Cs2PoSe2 (space group Immm)
functional: HSE06
theoretical band gap: 1.09 eV

CdTc2O6S2 (space group P-3m1)
functional: r2SCAN with independent particles and HSE06's gap, where absorption reaches 1 per μm
remark: by direct transitions alone, 0.12 eV above the indirect gap
absorption onset (α = 1 μm⁻¹): 2.74 eV

tungsten tetrachloride oxide (WOCl₄) (space group I4, no. 79)
functional: r2SCAN+D4
signed distance to the hull of all other phases (positive above): -35 meV per atom

Rb₂Po₂O₅ (space group Pba2, no. 32)
functional: PBE0
magnetic moment: 0.00 μ_B/atom

alpha-zirconium nitride iodide (space group Pmmn, no. 59)
functional: HSE06
theoretical band gap: 2.19 eV

RhCaH₇ (space group Cm, no. 8)
functional: r2SCAN
ρ: 2.94 g cm⁻³
signed distance to the hull of all other phases (positive above): 66 meV per atom
cohesive energy of the solid: 2.96 eV atom⁻¹

ordered Hf₀.₅Ti₀.₅O₂ (space group P2/c, no. 13)
functional: r2SCAN
bulk modulus B: 201 GPa
lab value: Hf0.5Ti0.5O2 (columbite-type (alpha-PbO2), disordered cations, Pbcn): bulk modulus 147 GPa (ceramic, 300 K, high-pressure x-ray diffraction)

Mg₃SiN (space group Pm3̄m, no. 221)
functional: r2SCAN+rVV10
maximum on-site magnetic moment: 0.29 μB
volume magnetization μ_0M: 0.09 T
abs(P(E_F)): 26 %
energy of the lowest non-ferromagnetic order relative to the ferromagnetic state: 5 meV per magnetic atom

Ag₂PdLi₂Na (space group P4/mmm, no. 123)
functional: r2SCAN
lowest principal value of ρ_e-ph at 300 K from the r2SCAN functional: 4.60 μΩ cm
resistivity anisotropy ρ_max/ρ_min (r2SCAN): 1.58
r2SCAN electron-phonon resistivity at 77 K in the Ziman approximation: 1.01 μΩ cm
phonon-limited (1/ρ)(dρ/dT) at T = 300 K from r2SCAN: 0.361 % per K
τ_Drude (300 K, r2SCAN): 20.7 fs
r2SCAN plasma frequency: 6.72 eV

TiSiAs (space group P4/nmm, no. 129)
functional: rev-vdW-DF2
volume per atom: 15.7 Å^3/atom

Cu₄BaSe₃ (space group Cmcm, no. 63), element: Cu
functional: PBEsol
lowest frequency of the zone-centre optic modes and the cell-doubling phonons, calculated with PBEsol: -8 1/cm

LuOBr (space group P4/nmm)
functional: r2SCAN+rVV10
static dielectric constant: 13.6

ZnLuF₅ (space group I4̄, no. 82)
functional: r2SCAN
volume per atom: 15.9 Å^3/atom

RhLi (space group P6̄m2, no. 187)
functional: r2SCAN
formation energy: -0.17 eV atom⁻¹

hcp elemental gallium
functional: r2SCAN
volume per atom: 18.0 Å^3/atom
lab value: Ga (Cmcm): volume 18.68 Å³/atom (257 K, diffraction)

VMnTl₂Br₆ (space group P2₁/c, no. 14)
functional: r2SCAN+U+rVV10
electron density-of-states effective mass: 0.92 m_0
closest approach in energy of the next band to the lowest conduction band in the vicinity of the CBM: 0.00 eV
smallest principal value of the conduction-band effective mass tensor: 0.87 m_0
largest principal value of the conduction-band effective mass tensor: 1.10 m_0
interband spacing to the next-higher band at the electron band edge: 0.58 eV
m*_DOS,h: 7.33 m_0

Cs₂SiAs₂ (space group Ibam, no. 72)
functional: r2SCAN
electronic dielectric constant: 5.60

Pb₂DyNa (space group Fm3̄m, no. 225)
functional: r2SCAN
remark: 4f moments left out
magnetic moment: 0.00 μ_B/atom

A-type lanthanum sesquioxide
functional: DD-RSH-CAM with spin-orbit coupling
theoretical DD-RSH-CAM direct–fundamental gap difference E_g,dir − E_g: 0.16 eV

half-Heusler AlLiSi
functional: r2SCAN with independent particles and HSE06's gap, where absorption reaches 1 per μm
remark: by direct transitions alone, 1.81 eV above the indirect gap
absorption onset (α = 1 μm⁻¹): 2.29 eV

PdBa₂O₄ (space group I4/mmm, no. 139)
functional: r2SCAN
formation energy: -1.98 eV atom⁻¹

NiHgCs₂Cl₆ (space group I4/mmm, no. 139)
functional: r2SCAN+rVV10
magnetic moment: 0.00 μ_B/atom

scandium oxide hydroxide (ScO(OH)) (space group R3m, no. 160)
functional: GW (G0W0@r2SCAN)
theoretical band gap: 7.86 eV

Rb2NaAs (space group Cmcm), element: Na
functional: PBEsol, harmonic
one-dimensional root mean square displacement of sodium atoms at 298 K (PBEsol): 0.209 angstrom